At the PBEsol level, Nb2WV2 (R-3m, No. 166) shows a DOS within ~0.2 eV of E_F of 1.256 states/eV per atom, a polycrystalline shear modulus in the Voigt-Reuss-Hill approximation of 41.10 GPa, a Hill Young's modulus E_H of 115.8 GPa, an elastic modulus C11 of 259.8 GPa, an elastic modulus C12 of 182.8 GPa and an elastic modulus C13 of 188.6 GPa. At the PBEsol level, Ba2Zn2GeSn (P-6m2, No. 187) shows a volume per atom of 29 Å³/atom. At the LAK level, MnFeCaGe2 (I-4m2, No. 119) shows a net magnetic moment μ of 1.2 μB/atom. At the r²SCAN+D3(BJ) level, CdSr2O2ClBr (I4mm, No. 107) shows a minimum optical phonon frequency ω_min at the Γ point (imaginary modes negative) of 59.38 cm⁻¹, an average high-frequency dielectric constant of 3.667, a n_avg (long-wavelength limit, mean over directions) of 1.915 and a n_e − n_o of 0.000. Measurements on CuPd (Pm-3m) find a band gap of 0 eV (metallic, no gap). According to HISS+SOC, L10 CuPd (P4/mmm, No. 123) has a calculated electronic band gap of 0.0 eV. At the MS0 level, Rb6OTe2 (Fm-3m, No. 225) shows a volume per atom of 39 Å³/atom. At the PET-OMat-S+D3(BJ) (machine-learned potential) level, SiSSe (C2/m, No. 12) (at a pressure of 3 GPa) (remark: without LO-TO splitting) shows an ω_max(Γ) of 575 cm⁻¹. At the LDA level, Cs2O8IBr (I-4m2, No. 119) (remark: doubtful: the cell and its end members may not have kept one structure) shows a formation energy referenced to the I41/amd phases of CsO4Br and CsO4I of 4.163 meV atom⁻¹. At the r²SCAN level, SnCdLiNaS3Se (P1, No. 1) shows a CBM effective mass of 0.26 m0. At the LDA level, PdK2O2 (Cmc2_1, No. 36) (remark: doubtful: it includes the strain energy of another functional's geometry) shows a formation energy of -1.3 eV atom⁻¹. At the PBEsol level, Al2GaTi (I4/mmm, No. 139) shows a volume per atom of 15 Å³/atom. According to PBEsol, W2IrCo (I4/mmm) (on the lattice of W2IrRh) has a DOS within ~0.2 eV of E_F of 0.523 states/eV per atom, an average band velocity magnitude at E_F of 6.026 10⁵ m/s, a largest single-site spin moment (m_max) of 0.000 Bohr magnetons, a direction-averaged Drude plasma frequency of 6.275 eV, a Drude plasma frequency for light polarized in the basal plane of 6.494 eV and a c-axis Drude plasma frequency of 5.813 eV.